LAK predicts that TaTi2Al6 in C222 has a density of states within about 0.2 eV of the Fermi level of 0.956 states/eV per atom.
GGA-PBEsol predicts that PVO3 in P4mm (at a pressure of 5 GPa) has a density of states within about 0.2 eV of the Fermi level of 0.393 states/eV per atom, a spin polarisation near the Fermi level of 44.46 % and a largest spin moment on one atom of 1.118 μB.
optB88-vdW predicts that 2H-gold ((11-20) in-plane biaxial strain of -0.5%) (remark: doubtful) has a density of states within about 0.2 eV of the Fermi level of 0.301 states/eV per atom.
GGA-PBE gives IrAl2 in P4/mmm a density of states within about 0.2 eV of the Fermi level of 0.329 states/eV per atom and a mean Fermi velocity of 8.354 10⁵ m/s.
MS2 predicts that MgAg2SnSe4 in C2/m has a density of states within about 0.2 eV of the Fermi level of 0.298 states/eV per atom.
GGA-PBEsol predicts that HfVN2 in P4/mmm (uniaxial strain ∥ [100]: -3.6%) (remark: not the ground state) has a density of states within about 0.2 eV of the Fermi level of 0.718 states/eV per atom, a mean Fermi velocity of 3.865 10⁵ m/s, a spin polarisation near the Fermi level of 43.28 % and a largest spin moment on one atom of 1.012 μB.
r²SCAN gives divanadium nitride in I41/amd (at the lattice parameters of Mo2N) a density of states within about 0.2 eV of the Fermi level of 1.010 states/eV per atom.
GGA-PBEsol predicts that Zr2V3N5 in R-3m (remark: doubtful) has a density of states within about 0.2 eV of the Fermi level of 0.705 states/eV per atom.
GGA-PBEsol predicts that D019 Fe3Sn has a density of states within about 0.2 eV of the Fermi level of 0.653 states/eV per atom, a spin polarisation near the Fermi level of -2.25 % and a largest spin moment on one atom of 2.299 μB. As measured, it has an ordered moment of 2.27 μB (single crystal, for Fe, 2 K, SQUID saturation magnetisation per Fe).
GGA-PBE predicts that TiGeSi in C2/c (uniaxial strain ∥ [100]: +1%) has a density of states within about 0.2 eV of the Fermi level of 0.366 states/eV per atom, an energy relative to the unstrained cell of 1.001 meV/atom and a uniaxial stress, positive in tension of 2.311 GPa.
GGA-PBEsol predicts that tetragonal rutile vanadium dioxide ((001) in-plane biaxial strain of +1.6%) has a density of states within about 0.2 eV of the Fermi level of 0.542 states/eV per atom, a largest spin moment on one atom of 0.986 μB and a mean in-plane stress, positive in tension of 6.753 GPa.
revPBE predicts that FeCo2Pt in P2/m (shear strain of +3.38% between the [010] and [100] directions) has a density of states within about 0.2 eV of the Fermi level of 0.897 states/eV per atom, a mean Fermi velocity of 2.976 10⁵ m/s, a spin polarisation near the Fermi level of -62.85 % and a largest spin moment on one atom of 2.717 μB.
GGA-PBEsol gives In2NAs in R3m (uniaxial strain ∥ [0001]: -1%) a density of states within about 0.2 eV of the Fermi level of 0.145 states/eV per atom, an energy relative to the unstrained cell of 0.826 meV/atom and a uniaxial stress, positive in tension of -1.216 GPa.
GGA-PBEsol gives TiNbN2 in P-6m2 (at a pressure of 4 GPa) a density of states within about 0.2 eV of the Fermi level of 0.447 states/eV per atom and a mean Fermi velocity of 3.801 10⁵ m/s.
GGA-PBEsol predicts that Mg2CuZnS4 in P4mm has a density of states within about 0.2 eV of the Fermi level of 0.357 states/eV per atom.
WC gives NdPd2Si2 in I4/mmm a density of states within about 0.2 eV of the Fermi level of 3.334 states/eV per atom, a spin polarisation near the Fermi level of 80.54 % and a largest spin moment on one atom of 3.181 μB.
vdW-DF-cx gives indium phosphide in P4/nmm (remark: doubtful) a density of states within about 0.2 eV of the Fermi level of 0.267 states/eV per atom.
GGA-PBE predicts that Cr2AlNbSe6 in R3 has a density of states within about 0.2 eV of the Fermi level of 0.318 states/eV per atom, a spin polarisation near the Fermi level of -55.69 % and a largest spin moment on one atom of 3.083 μB.
r²SCAN gives LaGa2 in P6/mmm (+1% biaxial strain in the (0001) plane, other dimensions held) a density of states within about 0.2 eV of the Fermi level of 0.455 states/eV per atom, a mean Fermi velocity of 5.217 10⁵ m/s, an energy relative to the unstrained cell of 2.997 meV/atom and a mean in-plane stress, positive in tension of 1.929 GPa.
DFT-LDA predicts that CuGe2SnO5 in P3m1 (uniaxial strain ∥ [1-100]: +1.5%) has a density of states within about 0.2 eV of the Fermi level of 0.289 states/eV per atom.
DFT-LDA gives Ru2Al3 in I4/mmm a density of states within about 0.2 eV of the Fermi level of 0.270 states/eV per atom.
DFT-LDA gives NiCu2Hg in P4/mmm a density of states within about 0.2 eV of the Fermi level of 0.289 states/eV per atom, a mean Fermi velocity of 5.859 10⁵ m/s, a shear modulus (Hill average) of 63.81 GPa, a Young's modulus (Hill average) of 171.0 GPa, an elastic constant C11 of 230.7 GPa and an elastic constant C12 of 160.9 GPa.
DFT-LDA predicts that Sn2SiC in R3m has a density of states within about 0.2 eV of the Fermi level of 0.223 states/eV per atom and a mean Fermi velocity of 3.718 10⁵ m/s.
GGA-PBE predicts that LiSn3O4 in Cmmm (at a pressure of 20 GPa) has a density of states within about 0.2 eV of the Fermi level of 0.258 states/eV per atom.
r2SCAN+rVV10 gives Sn2Ga2Te5 in P-3m1 (at the lattice parameters of Ge2Ga2Te5) (remark: doubtful) a density of states within about 0.2 eV of the Fermi level of 0.408 states/eV per atom.
r²SCAN predicts that LaPt5 in P6/mmm (uniaxial strain ∥ [1-100]: +1.6%) (remark: doubtful) has a density of states within about 0.2 eV of the Fermi level of 0.700 states/eV per atom.
r2SCAN+rVV10 predicts that PbCdTe2 in R-3m ((0001) in-plane biaxial strain of +1.5%) (remark: doubtful) has a density of states within about 0.2 eV of the Fermi level of 0.047 states/eV per atom.
GGA-PBE gives NbVNi6 in C2/m (uniaxial strain ∥ [001]: +1%) a density of states within about 0.2 eV of the Fermi level of 0.533 states/eV per atom.
GGA-PBE gives Cd3Al in P4/mmm a density of states within about 0.2 eV of the Fermi level of 0.385 states/eV per atom, an elastic constant C11 of 48.85 GPa, an elastic constant C12 of 57.36 GPa, an elastic constant C13 of 37.91 GPa, an elastic constant C33 of 80.83 GPa and an elastic constant C44 of 3.86 GPa.
GGA-PBE predicts that a 2D slab of HfVS4 (+1% in-plane biaxial strain) has a density of states within about 0.2 eV of the Fermi level of 0.484 states/eV per atom, a spin polarisation near the Fermi level of 96.60 %, a largest spin moment on one atom of 1.072 μB, an energy relative to the unstrained cell of 1.657 meV/atom and a mean in-plane stress, positive in tension of 0.862 N/m.
r2SCAN+rVV10 gives NbMoTe4 in P-6m2 a density of states within about 0.2 eV of the Fermi level of 0.514 states/eV per atom.
GGA-PBEsol predicts that Ni3Ag3Sn2 in Pmm2 (on the lattice of Ni3Pd3Sn2) has a density of states within about 0.2 eV of the Fermi level of 0.515 states/eV per atom.